compound  space group  system  theory  remark  result  expt.
ZrMoCN  P3m1, #156  -  MACE-MPA-0 (machine-learned potential)  -  elastic constant C44 82.37 GPa; Hill-averaged Poisson ratio 0.314; longitudinal sound velocity v_l (polycrystalline) 6.966 km/s; polycrystalline transverse sound velocity 3.626 km/s; Θ_D (elastic) 532.8 K  -
ZrF4  Ccce, #68  at a pressure of 6 GPa  r2SCAN+D3(BJ)  doubtful  conduction-band effective mass 3.14 m_0  -
R8 Ge  R-3  -  AM05  -  electronic DOS in a window of about ±0.2 eV centered on the Fermi energy 0.123 states/eV per atom  -
Sn3SSe5  P3m1, #156  -  rev-vdW-DF2  -  unit-cell parameter a 3.836 Å; unit cell dimension c 18.17 Å; mass per unit volume 5.615 g cm⁻³; mean nearest-neighbour distance 2.716 Å  -
PbSi5Ge5C  Cm, #8  -  LAK  -  reciprocal of the direction-averaged inverse hole effective mass 0.123 m_0  -
Ta3VS10  P4mm  at 4 GPa  PBE  -  magnetic moment per atom 0.0 Bohr magnetons per atom  -
NbSSe  P-6m2, #187  P-6m2 configuration, 30% heteroatomic pairs  r²SCAN  doubtful  electronic DOS in a window of about ±0.4 eV centered on the Fermi energy 0.684 states/eV per atom  -
NbO2  I41/amd, #141  (001) plane strained biaxially by +1.5%  PBEsol  -  unit-cell parameter a 4.062 Å; unit cell dimension c 8.667 Å; mass per unit volume 5.801 g cm⁻³; mean nearest-neighbour distance 2.031 Å; min. Nb–1NN distance 2.031 Å; longest Nb–X distance (X = first-shell neighbor) 2.125 Å  unstrained NbO2 (I41/a): density 5.9 g/cm³ (single crystal, 293 K)
HfSnS4  P2/m  -  r2SCAN+rVV10  -  volume per atom 23 Å3/atom  -
rutile VO2  P42/mnm, #136  -  revPBE  -  magnetic moment per atom 0.3 Bohr magnetons per atom  -
rock-salt ZrN  Fm-3m  -  rVV10  -  electronic DOS in a window of about ±0.4 eV centered on the Fermi energy 0.339 states/eV per atom; Hill-averaged shear modulus G_H 144.5 GPa; Young's modulus E in the Hill approximation 361.4 GPa; elastic constant C11 430.3 GPa; elastic constant C12 193.6 GPa; elastic constant C13 103.1 GPa  shear modulus 157 GPa (cubic rocksalt), Young's modulus 510 GPa (fcc), C11 471 GPa (rock salt), C12 88 GPa (rock salt)
Pt2PdNiSi4  Pm, #6  -  PET-OMat-S (machine-learned potential)  -  ΔH_f -0.6 eV/atom  -
Al3P2As  P3m1, #156  -  PBE+D3  -  K_0 79 GPa  -
K2AgSbF6  Fm-3m  -  r²SCAN  -  mass per unit volume 3.766 g cm⁻³; mean nearest-neighbour distance 2.392 Å; unit-cell parameter a 9.061 Å; mean bond length between the F site and its 2 nearest neighbours 2.265 Å  -
LuScTi2O7  C2/c, #15  -  PBE  -  reciprocal of the direction-averaged inverse hole effective mass 1.391 m_0  -
TiTaMoAl  F-43m, #216  -  PET-OMat-S (machine-learned potential)  -  longitudinal sound velocity v_l (polycrystalline) 4.973 km/s; polycrystalline transverse sound velocity 2.136 km/s; Θ_D (elastic) 282.3 K  -
Cu3Au-type MnPt3  -  at a pressure of 1.5 GPa  SevenNet-l3i5 (machine-learned potential)  -  lowest optical phonon frequency at Γ (imaginary shown as negative) 110.3 1/cm  -
PbSnO2  -  nanosheet, under an in-plane biaxial strain of +0.8%  WC  -  valence band maximum below the vacuum level 4.4 eV  -
TaSiCSn  Pmn21, #31  -  LDA  -  electronic DOS in a window of about ±0.2 eV centered on the Fermi energy 0.468 states/eV per atom  -
ordered Ge0.25Si0.75  Cmcm, #63  +3% [001] uniaxial strain  GLLB-SC  -  theoretical minimum direct band gap 0.619 eV  -
B1 ZnO  -  -  PBE  -  average high-frequency dielectric constant 5.534; orientationally averaged refractive index in the long-wavelength limit 2.353; double refraction (n_e − n_o) 0.000  ZnO (P63mc): electronic permittivity 3.7 (optical frequencies), refractive index 2.1 (at 450 nm); ZnO (zincite, P63mc): size of the birefringence 0.016 (at 589 nm, natural crystal, 99.63% ZnO)
Mg2TiGeO6  R3, #146  at a pressure of 15 GPa  r²SCAN  -  change in cell volume -6.768 %  -
ordered Cs0.5Rb0.5Cl  P4/mmm, #123  -  PBEsol  -  lowest optical phonon frequency at Γ (imaginary shown as negative) 34.20 1/cm; average high-frequency dielectric constant 2.860; orientationally averaged refractive index in the long-wavelength limit 1.691; double refraction (n_e − n_o) 0.003  -
Sr3Ru2O7  I4/mmm, #139  -4.5% [110] uniaxial strain  PBEsol  -  volume per atom 13 Å3/atom  unstrained Sr3Ru2O7 (I4/mmm): volume 12.96 Å³/atom (diffraction)
InAl2Sb3  P1, #1  -  r2SCAN0  -  theoretical VBM–CBM gap 2.4 eV  -
CdBe4S5  R3m, #160  -  PET-OMAD-S (machine-learned potential)  without LO-TO splitting  highest optical phonon frequency at Γ 641 1/cm  -
GaAl2N3  P3m1, #156  (0001) plane strained biaxially by +1%  PBE+D3(BJ)  -  E_strain 2.837 meV/atom; direction-averaged in-plane stress σ_ip (positive for tension) 4.517 GPa  -
BAlAsBi  P3m1, #156  -  PET-OMat-S (machine-learned potential)  without LO-TO splitting  highest optical phonon frequency at Γ 673 1/cm  -
Pb2CuTeO6  I4/m, #87  (001) plane strained biaxially by +1%  HSE06  -  magnetic moment per atom 0.1 Bohr magnetons per atom  -
InAlO3  P63/mmc, #194  -  LDA  -  volume per atom 11 Å3/atom  -
V2SO6  P42/mnm  -  PBE+U  -  maximum local spin moment 1.100 μ_B  -
Hf3TiN4  Pm-3m  -  PBE  -  unit-cell parameter a 4.492 Å; mass per unit volume 11.71 g cm⁻³; mean nearest-neighbour distance 2.246 Å  -